First-principles data

| Formula | Space group | Case | Functional | Remark | Result |
|---|---|---|---|---|---|
| KGeTaO5 | P21/c, No. 14 | - | r²SCAN | - | G 49 GPa; modulus of elasticity in tension 119 GPa |
| β-Ca2SiO4 | P21/c | - | an estimate of Ce³⁺'s light (PBEsol ΔSCF and a learned potential's force constants, scaled to measurement) | - | est. Ce(III) 5d-to-4f transition energy in emission 2.74 eV |
| Cu13O7 | C2/m, No. 12 | - | r²SCAN+U+rVV10 | the magnetic order is undecided | net magnetization 0.05 μB/atom |
| Ni3InGa2 | P6/mmm | - | r²SCAN | - | mass density 8.06 g/cm^3; ΔE vs. competing phases -2 meV per atom; cohesive energy 4.00 eV atom⁻¹; Fermi-level density of states 0.44 per eV per atom |
| TaMoFeCoSi2 | Pmn21, No. 31 | - | r²SCAN+rVV10 | - | highest magnetic moment on any atom 0.93 Bohr magnetons; magnetization 0.00 T; modulus of the electron spin polarization P(E_F) 0.00 %; E(lowest non-FM order) − E(FM) -16 meV per magnetic atom |
| NaBaHfSbO6 | P21/m, No. 11 | - | HSE | - | calculated bandgap energy 5.38 eV |
| Ni2Cu49Ge6 | R-3 | (0001) surface | r²SCAN | on (0001), next to Cu | r2SCAN activation energy for dissociation of adsorbed H2O 1.21 eV; dissociative adsorption barrier of gas-phase H2O (r2SCAN) 0.92 eV; r2SCAN energy of H2O fragments coadsorbed on neighboring sites -0.43 eV; transition-state (TS) energy for H2O splitting at the r2SCAN level 0.92 eV |
| WMoTeSe3 | Cm, No. 8 | - | HSE | - | calculated bandgap energy 1.19 eV |
| HoNi2B2 | C2/c, No. 15 | (11-1) face, non-spin-polarized | r²SCAN | - | vacuum work function 2.81 eV |
| Cs2InBTe5 | Cc, No. 9 | - | r²SCAN+rVV10 | - | G 7 GPa; modulus of elasticity in tension 18 GPa |
| CsBi3O5 | P21/c, No. 14 | - | r²SCAN | - | net magnetization 0.00 μB/atom |
| Cs2La6Au3Te12 | Cmcm, No. 63 | - | r²SCAN | - | bulk modulus B 28 GPa |
| CoMnO2 | R-3m, No. 166 | - | r²SCAN | - | heat of formation -1.48 eV atom⁻¹ |
| BaHgO2 | P63/mcm, No. 193 | neutral mercury monovacancy (VHg), Hg-rich chemical potentials | r²SCAN+rVV10 | - | energy of formation 2.84 eV |
| Cu3VO4 | Pnnm, No. 58 | - | r²SCAN+U | - | heat of formation -1.32 eV atom⁻¹ |
| Bi3SbS6 | Pmc21 | - | r²SCAN+rVV10 | - | E_exfol 34.5 meV/Å²; exfoliation energy without dispersion correction 18.1 meV/Å² |
| KNdTeSe | R3m, No. 160 | - | r²SCAN+rVV10 | 4f moments left out | net magnetization 0.00 μB/atom |
| MoSbAs22Te12Se24 | Pm, No. 6 | - | r²SCAN+rVV10 | - | G 18 GPa; modulus of elasticity in tension 45 GPa |
| RaAcS2 | I41/amd, No. 141 | (101) face | r²SCAN | - | E_surf 0.58 J m-2 |
| CuGe2SiSbTe | P3m1, No. 156 | - | r²SCAN+rVV10 | - | heat of formation 0.02 eV atom⁻¹ |
| Si5C5H2 | Cmc21, No. 36 | (010) face | r²SCAN+rVV10 | - | E_vac − E_VBM 5.28 eV |
| Be2GeSiAs4 | I-4, No. 82 | - | r²SCAN | - | mass density 4.49 g/cm^3; ΔE vs. competing phases 0 meV per atom; cohesive energy 3.72 eV atom⁻¹ |
| PtCu3Be4 | Im-3m, No. 229 | - | r²SCAN | - | mass density 8.63 g/cm^3; ΔE vs. competing phases 53 meV per atom; cohesive energy 4.34 eV atom⁻¹; Fermi-level density of states 0.28 per eV per atom |
| Mn2Ir3Pt2 | I4/mmm, No. 139 | - | r²SCAN | - | heat of formation -0.35 eV atom⁻¹ |